Calculated properties

- CaMgCrO4 (space group Fmm2): DFT (PBEsol) (remark: not the ground state) largest spin moment on one atom 1.590 μB
- Na2PdMnF7 (space group Imma): DFT (r2SCAN) largest spin moment on one atom 4.260 μB
- olivine LiFePO4: hybrid DFT (HSE06) (remark: not the ground state) largest spin moment on one atom 3.711 μB [measured: ordered moment = 4.09 μB (olivine, orthorhombic, for Fe, quoted from earlier work)]
- Sr3Ru2NiO9 (space group Cmcm): DFT (r2SCAN) largest spin moment on one atom 1.710 μB
- rutile MnF2 (space group P42/mnm), +3.6% biaxial strain in the (001) plane: DFT (PBEsol) (remark: not the ground state) largest spin moment on one atom 4.481 μB, energy relative to the unstrained cell 10.78 meV/atom, mean in-plane stress, positive in tension 3.676 GPa [measured: unstrained MnF2 (P42/mnm): ordered moment = 5.12 μB (for Mn, neutron powder diffraction)]
- FeCl2 (space group C2/m): DFT (r2SCAN) (remark: not the ground state) largest spin moment on one atom 3.483 μB [measured: FeCl2 (hexagonal, R-3m): ordered moment = 4.4 μB (for Fe, neutron diffraction)]
- SrMgFeF6 (space group P-31c): PBE+U largest spin moment on one atom 3.780 μB
- NiSb2VO6 (space group P21/c): PBE+U largest spin moment on one atom 1.790 μB